First-principles data

## Ba3SrMo4O16 (space group P1, #1)
r²SCAN+U results
relative weight of four-phonon processes in the scattering of heat-conducting phonons at 300 K (r2SCAN+U Boltzmann transport): 10.0 %

## Nb2Se3 (space group P21/m)
DFT-r2SCAN results
mean atomic volume: 21 Å^3/atom
expt.: volume = 20.02 Å³/atom (diffraction)